Simulation summary

InCo$_{4}$ (I4/m) was studied in DFT-r2SCAN, where its atomic volume equals 13 Å3/atom.
Mn$_{3}$MgC (P4mm) was studied in DFT-r2SCAN, where its atomic volume equals 13 Å3/atom.
Within r2SCAN+rVV10, CdRb$_{2}$Cs$_{2}$P$_{2}$ (R-3m) is found to have an atomic volume of 42 Å3/atom.
Within DFT-r2SCAN, NbFeIrAl (F-43m) is found to have an atomic volume of 14 Å3/atom.
Within r2SCAN+rVV10, Au$_{5}$PdBa$_{12}$ (C2/m) is found to have an atomic volume of 47 Å3/atom.
When CaSiN2 (Pbca) is measured, the volume is 12.11 Å³/atom (150 K, diffraction). calcium silicon nitride (CaSiN$_{2}$) (Cmce) was studied in DFT-r2SCAN, where its atomic volume equals 13 Å3/atom.
Within DFT-r2SCAN, CuIrScY (F-43m) is found to have an atomic volume of 19 Å3/atom.
Within r2SCAN+rVV10, KScGeCl6 (P-31c) is found to have an atomic volume of 28 Å3/atom.